Calculated properties

1. tetragonal Sr2MgWO6, +1% (001) biaxial strain: PBE cell parameter a 5.676 Å, c 7.987 Å, calculated density 6.186 g/cc, average nearest-neighbor distance 2.088 Å, shortest W–X distance (X in the first shell) 1.930 Å, longest W bond length in the first coordination shell 1.941 Å; vs experimental value: unstrained Sr2MgWO6 (I4/m): a = 5.585, c = 7.946 Å (powder X-ray diffraction)
2. β-CoAl: PBEsol cell parameter a 2.823 Å, calculated density 6.342 g/cc, average nearest-neighbor distance 2.445 Å; vs experimental value: a = 2.86 Å, density 6.14 g/cm³ (B2, from lattice parameters)
3. Cs2MnS2 (space group Ibam, orthorhombic): PBEsol cell parameter a 7.224 Å, cell length b 13.73 Å, c 6.390 Å, calculated density 4.033 g/cc, average nearest-neighbor distance 2.841 Å, shortest Cs–X distance (X in the first shell) 3.483 Å; vs experimental value: a = 7.589, b = 13.781, c = 6.414 Å (diffraction, on the paper's own axes)
4. Ge7C (space group C2/m, monoclinic): PBEsol cell parameter a 12.55 Å, cell length b 7.642 Å, c 9.059 Å, calculated density 5.442 g/cc, average nearest-neighbor distance 2.180 Å, lattice angle β of the conventional cell 133.0 degrees
5. Na3Cl2Br (space group I4/mmm), +3% biaxial strain in the (110) plane: PBEsol cell parameter a 4.081 Å, c 17.61 Å, calculated density 2.491 g/cc, average nearest-neighbor distance 2.826 Å, shortest Br–X distance (X in the first shell) 2.825 Å, longest Br bond length in the first coordination shell 3.017 Å
6. alpha-PbO: r²SCAN+D3(BJ) cell parameter a 3.992 Å, calculated density 9.244 g/cc, average nearest-neighbor distance 2.322 Å; vs experimental value: a = 3.99, c = 5.02 Å (red, B10 type), density 9.334 g/cm³ (litharge, tetragonal, X-ray)
7. MgNi2O3 (space group P-3m1, trigonal), -3% (0001) biaxial strain: PBEsol cell parameter a 2.882 Å, c 7.321 Å, calculated density 5.982 g/cc, average nearest-neighbor distance 2.060 Å, shortest Mg–X distance (X in the first shell) 2.052 Å, longest Mg bond length in the first coordination shell 2.052 Å
8. Fe3Co2Ni7 (space group P-4m2, tetragonal): PBEsol cell parameter a 3.501 Å, c 10.36 Å, calculated density 9.109 g/cc, average nearest-neighbor distance 2.450 Å, shortest Co–X distance (X in the first shell) 2.445 Å, longest Co bond length in the first coordination shell 2.476 Å
9. GaPO4 (space group I-4, tetragonal): r²SCAN cell parameter a 4.914 Å, c 7.430 Å, calculated density 3.049 g/cc, average nearest-neighbor distance 1.580 Å, shortest P–X distance (X in the first shell) 1.531 Å, longest P bond length in the first coordination shell 1.531 Å; vs experimental value: GaPO4 (P3121): density 3570 kg/m³
10. ZrO2 (space group P42/nmc), +2.4% biaxial strain in the (001) plane: PBE cell parameter a 3.710 Å, c 5.235 Å, calculated density 5.680 g/cc, average nearest-neighbor distance 2.102 Å, shortest Zr–X distance (X in the first shell) 2.102 Å, longest Zr bond length in the first coordination shell 2.102 Å; vs experimental value: unstrained ZrO2 (P42/nmc): a = 3.599, c = 5.159 Å (powder X-ray diffraction); unstrained ZrO2 (tetragonal, P42/nmc): density 6.1 g/cm³
11. α-TeO2 (space group P4_12_12, tetragonal), uniaxially strained by -3.6% along [110]: PBEsol cell parameter a 4.716 Å, c 7.521 Å, calculated density 6.341 g/cc, longest O bond length in the first coordination shell 2.127 Å, mean lateral strain ε_lat 0.104 %; vs experimental value: unstrained TeO2 (paratellurite, tetragonal, P41212): a = 4.81, c = 7.613 Å; unstrained TeO2 (α (paratellurite), P41212): density 6 g/cm³ (single crystal)
12. In2AlN3 (space group Cmc21), -1% uniaxial strain along [010]: PBEsol cell parameter a 10.22 Å, cell length b 5.802 Å, c 5.459 Å, calculated density 6.128 g/cc, average nearest-neighbor distance 1.980 Å, shortest In–X distance (X in the first shell) 2.147 Å
13. SnSiO4 (space group Cmmm), -1% biaxial strain in the (010) plane: PBEsol cell parameter a 6.213 Å, cell length b 6.452 Å, c 2.927 Å, calculated density 5.967 g/cc, average nearest-neighbor distance 1.824 Å, shortest O–X distance (X in the first shell) 1.742 Å
14. FeCl2 (space group R-3m), -0.75% biaxial strain in the (0001) plane: rev-vdW-DF2 cell parameter a 3.445 Å, c 17.63 Å, calculated density 3.486 g/cc, average nearest-neighbor distance 2.443 Å, shortest Fe–X distance (X in the first shell) 2.443 Å, longest Fe bond length in the first coordination shell 2.443 Å; vs experimental value: unstrained FeCl2 (hexagonal, R-3m): density 3.16 g/cm³ (298 K); unstrained FeCl2 (lawrencite, R-3m): a = 3.593, c = 17.58 Å (298 K, X-ray diffraction)
15. 2H-GeC: PBEsol cell parameter a 3.217 Å, c 5.295 Å, calculated density 5.922 g/cc, average nearest-neighbor distance 1.972 Å, shortest C–X distance (X in the first shell) 1.972 Å, longest C bond length in the first coordination shell 1.984 Å
16. cubic CsPbBr3 (space group Pm-3m, cubic), pressure: 3 GPa: PBEsol cell parameter a 5.656 Å, calculated density 5.322 g/cc, average nearest-neighbor distance 3.062 Å, shortest Pb–X distance (X in the first shell) 2.828 Å, longest Pb bond length in the first coordination shell 2.828 Å, ΔV/V0 -10.23 %; vs experimental value: CsPbBr3 (cubic perovskite, Pm-3m) at ambient pressure: a = 5.874 Å; CsPbBr3 (orthorhombic, Pnma) at ambient pressure: density 4.87 g/cm³ (300 K)
17. Li2MnF5 (space group C2/c, monoclinic): PBEsol (remark: not the ground state) cell parameter a 9.982 Å, cell length b 4.959 Å, c 7.399 Å, calculated density 3.217 g/cc, average nearest-neighbor distance 1.875 Å, lattice angle β of the conventional cell 112.6 degrees; vs experimental value: a = 10.016, b = 4.948, c = 7.408 Å (on the paper's own axes)
18. zeta′-Au5Sn, -0.75% (0001) biaxial strain: r²SCAN (remark: doubtful: the k-mesh, or the interpolation on it, may be too coarse) cell parameter a 5.079 Å, c 14.76 Å, calculated density 16.67 g/cc, average nearest-neighbor distance 2.917 Å, shortest Sn–X distance (X in the first shell) 2.933 Å, longest Sn bond length in the first coordination shell 2.992 Å; vs experimental value: unstrained Au5Sn (ζ', hcp, R32): density 17.08 g/cm³; unstrained Au5Sn (R32): a = 5.092, c = 14.333 Å (diffraction)
19. RuNiSi2 (space group P2_1, monoclinic), +1.6% (100) biaxial strain: LDA cell parameter a 4.472 Å, cell length b 4.653 Å, c 4.611 Å, calculated density 7.476 g/cc, average nearest-neighbor distance 2.356 Å, shortest Si–X distance (X in the first shell) 2.342 Å
20. defect chalcopyrite CdAl2S4 (space group I-4): PBEsol cell parameter a 5.516 Å, c 10.17 Å, calculated density 3.163 g/cc, average nearest-neighbor distance 2.301 Å, shortest Al–X distance (X in the first shell) 2.265 Å, longest Al bond length in the first coordination shell 2.268 Å; vs experimental value: a = 5.564, c = 10.32 Å (defect chalcopyrite, 298 K), density 3.06 g/cm³ (thiogallate)
21. GeSc2SeTe3 (space group Imm2, orthorhombic), -0.75% (100) biaxial strain: PBEsol cell parameter a 5.717 Å, cell length b 5.689 Å, c 11.38 Å, calculated density 5.601 g/cc, average nearest-neighbor distance 2.782 Å, shortest Sc–X distance (X in the first shell) 2.669 Å
22. Ge3Si (space group P-4m2): PBEsol cell parameter a 3.965 Å, c 5.594 Å, calculated density 4.645 g/cc, average nearest-neighbor distance 2.417 Å
23. SrFeNbO5 (space group C2/c): PBE+U cell parameter a 7.100 Å, cell length b 9.411 Å, c 7.660 Å, lattice angle β of the conventional cell 114.7 degrees
24. MgSnGe2Sb4 (space group Cm, monoclinic), uniaxially strained by -3% along [010]: r²SCAN cell parameter a 11.59 Å, cell length b 6.049 Å, c 8.188 Å, calculated density 6.181 g/cc, average nearest-neighbor distance 2.866 Å, shortest Mg–X distance (X in the first shell) 2.924 Å
25. KHgSb (space group P6_3/mmc, hexagonal), uniaxially strained by -3% along [1-100]: PBEsol cell parameter a 4.712 Å, c 10.24 Å, calculated density 5.965 g/cc, average nearest-neighbor distance 3.063 Å, shortest Sb–X distance (X in the first shell) 2.750 Å, longest Sb bond length in the first coordination shell 2.754 Å; vs experimental value: unstrained KHgSb (P63/mmc): a = 4.78, c = 10.22 Å (powder diffraction)
26. MnCoPt4Al2 (space group R-3m), at 10 GPa: PBEsol cell parameter a 4.226 Å, c 20.73 Å, calculated density 14.74 g/cc, average nearest-neighbor distance 2.566 Å, shortest Mn–X distance (X in the first shell) 2.592 Å, longest Mn bond length in the first coordination shell 2.592 Å
27. Sr2HfZrO6 (space group I4/m), -1% biaxial strain in the (001) plane: PBE cell parameter a 5.739 Å, c 8.409 Å, calculated density 6.486 g/cc, average nearest-neighbor distance 2.188 Å, shortest O–X distance (X in the first shell) 2.074 Å, longest O bond length in the first coordination shell 2.113 Å
28. Ta2AsP (space group Imm2), -3% biaxial strain in the (001) plane: r²SCAN cell parameter a 3.264 Å, cell length b 3.300 Å, c 11.94 Å, calculated density 12.09 g/cc, average nearest-neighbor distance 2.523 Å, shortest As–X distance (X in the first shell) 2.563 Å
29. Pd6Si2Ge (space group P-6, hexagonal): PBEsol cell parameter a 6.536 Å, c 3.447 Å, calculated density 9.991 g/cc, average nearest-neighbor distance 2.475 Å
30. InGaZnO4 (space group R3m, rhombohedral), uniaxially strained by -0.5% along [0001]: PBEsol cell parameter a 3.323 Å, c 25.67 Å, calculated density 6.370 g/cc, average nearest-neighbor distance 1.983 Å, shortest Ga–X distance (X in the first shell) 1.919 Å, longest Ga bond length in the first coordination shell 1.969 Å; vs experimental value: InGaZnO4 (amorphous): density 5.9 g/cm³ (film, X-ray reflectivity)
31. SnWO5 (space group Cc, monoclinic), pressure: 4 GPa: r²SCAN cell parameter a 12.93 Å, cell length b 4.791 Å, c 5.476 Å, calculated density 7.787 g/cc, average nearest-neighbor distance 1.869 Å, shortest Sn–X distance (X in the first shell) 1.937 Å
32. WReS4, sheet, -1% uniaxial strain along a shortest lattice vector: r²SCAN cell parameter a 3.204 Å, cell length b 5.533 Å, average nearest-neighbor distance 2.389 Å, thickness t measured between outermost atomic centres 3.173 Å, shortest Re–X distance (X in the first shell) 2.372 Å, longest Re bond length in the first coordination shell 2.408 Å